{"compound": "Mn4Se3Te", "space_group": "Pmm2, #25", "system": "-2.4% strain applied along the [100] axis", "method": "optB88-vdW+U", "maximum local spin moment [μB]": 4.424}
{"compound": "GeSiN2O", "space_group": "Cc, #9", "method": "SevenNet-0+D3(BJ) (machine-learned potential)", "mean atomic volume [Å³/atom]": 12.8}
{"compound": "WMoS4", "space_group": "P-6m2", "system": "at 1.5 GPa", "method": "PBE+D3(BJ)", "mean atomic volume [Å³/atom]": 16.9}
{"compound": "ScCu2InO4", "space_group": "P-3m1, #164", "system": "(0001) in-plane biaxial strain of -1%", "method": "PBEsol", "lattice parameter a [Å]": 3.220, "unit-cell parameter c [Å]": 11.48, "mass per unit volume [g/cm^3]": 5.652, "average distance from each atom to its closest neighbor [Å]": 1.894, "distance from scandium to the closest atom in its first coordination shell [Å]": 2.112, "maximum first-shell bond length around scandium [Å]": 2.112}
{"compound": "hexagonal GaN", "method": "PBE+D3(BJ)", "CBM effective mass [m_0]": 0.16, "expt.": "electron mass = 0.2 m_e"}
{"compound": "rutile GeO2", "space_group": "P42/mnm", "system": "+0.5% biaxial strain in the (001) plane", "method": "PET-OMAD-S (machine-learned potential)", "mean atomic volume [Å³/atom]": 9.5, "expt.": "unstrained GeO2 (P42/mnm): volume = 9.26 Å³/atom (diffraction)"}
{"compound": "Cr4Pd4Ga2Si5", "space_group": "I4/mmm, #139", "method": "PBE", "mean atomic volume [Å³/atom]": 14.7}
{"compound": "RbOs2O6", "space_group": "Fd-3m", "method": "WC", "density of states N(E) averaged over approximately EF ± 0.4 eV [states/eV per atom]": 0.602}